Simulation summary

Compound, Space group, System, Theory, Remark, Result, experiment
RuAl5, "P4/mmm, #123", -, OFR2, -, V/N 15.2 Å^3/atom, -
AgCu2I4, P-42m, at 1 GPa, GGA-PBEsol, -, "near-Fermi-level density of states (DOS, window half-width ≈ 0.2 eV) 0.670 states/eV per atom", -
Ti3STe5, "P3m1, #156", -, r2SCAN+D3(BJ), -, V/N 25.9 Å^3/atom, -
ZrTi2NiSi4, Pm, -, PET-OMat-S (machine-learned potential), -, V/N 15.7 Å^3/atom, -
Hf3Pt2NiSi3, "Imm2, #44", -, PET-OMat-S (machine-learned potential), -, bulk modulus B0 142 GPa, -
HfW2S8, "P-3m1, #164", -, PET-OMAD-S+D3(BJ) (machine-learned potential), -, lowest zone-center optical phonon frequency (negative if imaginary) 44.28 1/cm, -
In4Cd3, "R-3m, #166", -, r²SCAN, -, V/N 25.3 Å^3/atom, -
Hg2CdSn2S5, R3m, -, WC, -, "near-Fermi-level density of states (DOS, window half-width ≈ 0.2 eV) 0.182 states/eV per atom", -
MnCu4S5, "I-4, #82", -, MACE-MPA-0 (machine-learned potential), -, V/N 18.0 Å^3/atom, -
Sc2CoGaGe, "C2/m, #12", uniaxial [100] strain of -4.5%, GGA-PBEsol, -, V/N 16.4 Å^3/atom, -
BaLaFeRuO6, "I-4, #82", -, r²SCAN, -, V/N 12.6 Å^3/atom, -
face-centered cubic V, -, -, DFT-LDA, -, "near-Fermi-level density of states (DOS, window half-width ≈ 0.2 eV) 1.672 states/eV per atom; average vF 3.662 10⁵ m/s; total energy with respect to the body-centered cubic phase 285.5 meV atom⁻¹", -
LaFe4Al8, "I4/mmm, #139", magnetic ordering: ferromagnetic, OFR2, -, "near-Fermi-level density of states (DOS, window half-width ≈ 0.4 eV) 0.554 states/eV per atom; near-EF spin polarization -38.40 %; largest local magnetic moment (spin contribution) 1.694 μB", -
SrCaFeGeO6, "P4_2/mmc, #131", -, GGA-PBEsol, -, V/N 10.8 Å^3/atom, -
Cu4Ag2PdIn3Sn2, "Pm, #6", uniaxial [001] strain of +3%, GAM, -, "near-Fermi-level density of states (DOS, window half-width ≈ 0.4 eV) 0.350 states/eV per atom", -
beta-CrPO4, Cmcm, spins ferromagnetic, GGA-PBEsol, -, length of lattice vector a 5.155 angstrom; b 7.782 angstrom; c-axis lattice parameter 6.125 angstrom; crystal density 3.973 g cm⁻³; average nearest-neighbor distance 1.607 angstrom, "CrPO4 (Cmcm): a = 5.165, b = 7.75, c = 6.131 Å (on the paper's own axes)"
Rb2MnCl4, I4/mmm, -, HSE, -, net spin moment 0.71 μB/atom, -
Na2ScSbSe4, "P2/m, #10", -, PET-OMat-S (machine-learned potential), -, formation energy from the elements -1.11 eV/atom, -
ScAgO2, "P3m1, #156", -, MACE-MPA-0 (machine-learned potential), -, V/N 13.6 Å^3/atom, -
tetragonal TiIr, -, uniaxial [001] strain of -1.6%, OFR2, doubtful, energy difference ΔE with respect to the unstrained lattice 3.029 meV atom⁻¹, -
Sr2YVO6, "P2_1/c, #14", under an applied pressure of 8 GPa, GGA-PBEsol, doubtful, harmonic average of the effective mass of holes over crystal directions 3.793 m_e, -
SrSb4O6Br2, I4/mmm, +0.75% biaxial strain in the (001) plane, r2SCAN+D3(BJ), -, V/N 17.8 Å^3/atom, -
CrSeS, P3m1, on the lattice of VSeS, LDA (VWN), -, net spin moment 0.68 μB/atom, -
BeNi2Si, P4/mmm, -, GGA-PBEsol, -, bulk modulus B0 205 GPa, -
Mn2CoPb, "F-43m, #216", -, PET-OMat-S (machine-learned potential), without LO-TO splitting, maximum zone-center phonon frequency (no LO-TO splitting) 206 1/cm, -
Nb2Ta5, I4/mmm, -, r²SCAN, -, "near-Fermi-level density of states (DOS, window half-width ≈ 0.2 eV) 1.324 states/eV per atom", -
Ga2Al2B3N7, Imm2, -, GGA-PBEsol, -, V/N 8.5 Å^3/atom, -
Y2CuInO5, P3m1, -, LDA+U, -, V/N 13.0 Å^3/atom, -
RuPd4IrSi3, "Amm2, #38", -, HSE, -, calculated bandgap energy 0.00 eV, -
ZrMoSn2S8, "C2/m, #12", -, MACE-MPA-0 (machine-learned potential), -, formation energy from the elements -0.68 eV/atom, -
NaLaIn2I6, "R3, #146", uniaxial [0001] strain of -3%, HSE, -, calculated direct band gap 3.599 eV; harmonic average of the effective mass of holes over crystal directions 1.347 m_e; energy difference ΔE with respect to the unstrained lattice 1.091 meV atom⁻¹; uniaxial stress σ (positive in tension) -0.230 GPa, -
AlGaNAs, "Pmm2, #25", "Pmm2 configuration, 22% heteroatomic pairs", PET-OMAD-S (machine-learned potential), -, energy per atom referenced to the Pmm2-ordered phase with 44% unlike pairs 1.885 meV atom⁻¹, -